When FrLuSe2 (space group R-3m) is calculated with r2SCAN+D3(BJ)-ATM, the formation enthalpy is -1.93 eV atom⁻¹.

We ran HSE06 hybrid DFT on MoCo₂ (space group Cmcm, #63) (remark: without LO-TO splitting) and found that its highest phonon wavenumber at q = 0 (without LO–TO splitting) is 296 1/cm.

When KMgBN₂ (space group I4̄m2, #119) is calculated with DFT (PBEsol) (remark: without LO-TO splitting), the highest phonon wavenumber at q = 0 (without LO–TO splitting) is 1673 1/cm.

We ran r2SCAN meta-GGA on chalcopyrite ZnGeP2 (space group I-42d) and found that its volume per atom is 19.9 Å3/atom. As measured, it has a volume of 20.05 Å³/atom (diffraction).